Computed values

* Ti2Cr (I4/mmm): TPSS formation energy 0.06 eV/atom
* Cd3Ir3Nb2 (#166), 1 + 1 superlattice: optPBE-vdW formation energy 0.09 eV/atom
* Ba2MgS2Se2Sr (#10), 2 + 2 superlattice: DFT-r2SCAN volume per atom 29.3 Å³/atom
* NiTe, 2D form: DFT (LDA) (remark: doubtful: it includes the strain energy of another functional's geometry) formation energy -0.01 eV/atom
* Ca3Sr3Zn2 (#47), 1 + 1 superlattice: SevenNet-l3i5 (machine-learned potential) formation energy -0.09 eV/atom
* MoWFe2Pt4 (P4/mmm), 1 + 1 superlattice: DFT-r2SCAN bulk elastic modulus 250 GPa
* BaCrNiAs2 (I-4m2): DFT-r2SCAN (remark: doubtful: it includes the strain energy of another functional's geometry) formation energy -0.77 eV/atom
* In3GaTeSeS2 (Pm), 1 + 1 superlattice: DFT-PBEsol formation energy -0.42 eV/atom
* SSeZn2 (#122): revM06 calculated energy gap 4.26 eV
* BaHInSn (#156): SevenNet-l3i5 (machine-learned potential) isotropic shear modulus μ (Hill approximation) 12.93 GPa, isotropic Young's modulus in the Voigt–Reuss–Hill (VRH) scheme 34.31 GPa, c11 60.73 GPa, c12 30.19 GPa, c13 22.31 GPa, c33 37.69 GPa
* Br6GeLiNaPb (#146): DFT-HSE06 D_calc 3.977 g/cm3, avg. NN distance r_NN 2.630 angstrom, a 7.403 angstrom, unit-cell edge length c 20.82 angstrom, average distance d_avg from Br to the 4 nearest atoms 2.997 angstrom
* CoMnN2 (#115), 4 + 4 superlattice: PBEsol+DMFT largest lasting magnetic moment of any d shell in the paramagnetic regime 1.988 μB, max. instantaneous d moment 2.664 μB
* CoNiRh6 (#51), 2 + 2 superlattice: DFT-PBEsol (remark: doubtful) magnetic moment 0.56 μB/atom
* GeLi2Lu2Pd2Si (#156), 3 + 3 superlattice: DFT-PBEsol hole effective mass m_h* harmonically averaged over directions 0.242 m_e, isotropic shear modulus μ (Hill approximation) 47.81 GPa, isotropic Young's modulus in the Voigt–Reuss–Hill (VRH) scheme 124.8 GPa, Poisson's ratio from the Hill-averaged bulk and shear moduli 0.305, aggregate compressional wave velocity V_P 4.372 km/s, speed of sound (shear waves, polycrystal) 2.317 km/s
* 3R-AlCuO2: DFT-r2SCAN volume per atom 9.9 Å³/atom [experimental value: volume = 10.04 Å³/atom (diffraction)]
* HfNiCuAl (P-3m1): r2SCAN+rVV10 volume per atom 14.5 Å³/atom
* GeO2 (#141): GW (G₀W₀@PBE) calculated energy gap 4.56 eV [experimental value: GeO2 (rutile, P42/mnm): band gap = 4.6 eV (single crystal, spectroscopic ellipsometry)]
* K2Na2PoTe (#129), 2 + 2 superlattice: DFT-HSE06 volume per atom 36.4 Å³/atom
* GaGeY (#10), 1 + 1 superlattice: PET-OMAD-S (machine-learned potential) isotropic shear modulus μ (Hill approximation) 39.30 GPa, isotropic Young's modulus in the Voigt–Reuss–Hill (VRH) scheme 99.55 GPa, Poisson's ratio from the Hill-averaged bulk and shear moduli 0.266, aggregate compressional wave velocity V_P 4.515 km/s, speed of sound (shear waves, polycrystal) 2.548 km/s, Debye temperature Θ_D from the average sound velocity 305.1 K
* PbZr3 (#194): PET-OMat-S (machine-learned potential) c11 19.48 GPa, c12 200.4 GPa, c13 62.56 GPa, c33 153.0 GPa, c44 31.65 GPa, Γ-point frequency of the computational cell's topmost phonon branch 180.7 cm^-1
* C4Fe2LaY (#1), 2 + 2 superlattice: DFT-PBEsol (remark: doubtful) calculated energy gap 0.00 eV
* Pd3Al (Pm-3m): DFT (LDA) (remark: doubtful: it includes the strain energy of another functional's geometry) formation energy -0.63 eV/atom
* Nb2S3 (#11): DFT-HSE06 calculated energy gap 0.00 eV
* CrFeGeSi (#129), 1 + 1 superlattice: MACE-MPA-0 (machine-learned potential) volume per atom 11.9 Å³/atom